Calculated properties

We ran r2SCAN meta-GGA on Au2Pb5O8 [I4/mmm] and found that its volume per atom is 15.9 A^3/atom.
We ran DFT (PBEsol) on SiGe [Pmma] and found that its volume per atom is 21.3 A^3/atom.
We ran BEEF-vdW on YZrSnC [P-6m2] and found that its volume per atom is 20.1 A^3/atom.
We ran HSE03 on Ni4PtZr [F-43m] and found that its volume per atom is 12.7 A^3/atom.
We ran SevenNet-0 (machine-learned potential) on PdBaF6 [Fm-3m] and found that its volume per atom is 23.2 A^3/atom.
We ran r2SCAN meta-GGA on Cu2HgS2Te [P3m1] and found that its volume per atom is 22.1 A^3/atom.
When cubic SrF2 [Fm-3m] is calculated with DFT-LDA, the volume per atom is 15.1 A^3/atom. Measurements on it find a volume of 16.26 Å³/atom (diffraction).
When MgB2C2 [Pnnm] is calculated with DFT-LDA, the volume per atom is 8.9 A^3/atom.
When SnAgCuY2 [Pm] is calculated with HISS, the volume per atom is 22.8 A^3/atom.
When Zn2HgCd3Te6 [P3m1] (under 1.5 GPa pressure) is calculated with Stillinger-Weber (force field), the volume per atom is 31.0 A^3/atom.
We ran SevenNet-l3i5 (machine-learned potential) on HfPtO4 [I41md] and found that its volume per atom is 12.1 A^3/atom.
We ran DFT (PBEsol) on Ga3InP4 [P3m1] and found that its volume per atom is 21.4 A^3/atom.